alpha-Ti3Au (Pm-3m, No. 221) by MACE-MPA-0 (machine-learned potential) → volume 16.8 A^3/atom; vs measured: volume = 17.83 Å³/atom (diffraction)
monoclinic SbAl7P2As6 (Pm, No. 6) by hybrid DFT (HSE06) → heat of formation -0.48 eV/atom
triclinic MnTe5F (P-1, No. 2) by rev-vdW-DF2 → net magnetization 0.59 μB/atom
tetragonal Sr2Pd3MgBi4 (P-4m2, No. 115) by hybrid DFT (HSE06) (remark: doubtful) → N(E) within ~0.2 eV of EF 0.296 states/eV per atom
tetragonal ScZrBi (I4/mmm, No. 139), -3% biaxial strain in the (110) plane by MACE-MPA-0 (machine-learned potential) → volume 23.4 A^3/atom
tetragonal Mg3BN3 (P4/mmm, No. 123), +0.75% biaxial strain in the (100) plane by DFT-PBEsol (remark: doubtful: the gap is so narrow that the bands may be crossed or inverted) → theoretical min. direct gap 0.350 eV
rhombohedral Mg3CrO6 (R3, No. 146) by MACE-MPA-0 (machine-learned potential) → C44 40.16 GPa, polycrystalline Poisson's ratio ν (Hill average) 0.330, longitudinal wave speed cL in a polycrystal 7.221 km s⁻¹, transverse acoustic velocity vT in polycrystalline form 3.637 km s⁻¹, Debye temperature ΘD from the average sound velocity 556.6 K
MnP2Se2 (P-3m1) by vdW-DF-cx → heat of formation 0.11 eV/atom